EuPt2 (Fd-3m): theory against experiment

Curie temperature: calculated: r²SCAN+U 159 K | expt.: 105 K
Volume: calculated: MACE-MPA-0 (machine-learned potential) 19.79 Å³/atom; DFT (r2SCAN) 19.35 Å³/atom; DFT (PBE) 19.72 Å³/atom; DFT (PBEsol) 18.73 Å³/atom | expt.: 18.59 Å³/atom (diffraction); 19.25 Å³/atom (diffraction)
Lattice constant a: calculated: DFT (PBEsol) 7.66 Å | expt.: 7.641 Å (diffraction); 7.731 Å (powder X-ray diffraction)
Net moment: calculated: DFT (PBEsol) 2.273 μB/atom; mBEEF 2.356 μB/atom; DFT (PBE) 2.3 μB/atom; DFT (r2SCAN) 2.343 μB/atom; vdW-DF-cx+U+SOC 2.354 μB/atom; WC 2.27 μB/atom | expt.: 2.33 μB/atom (by magnetisation measurements, on a single crystal)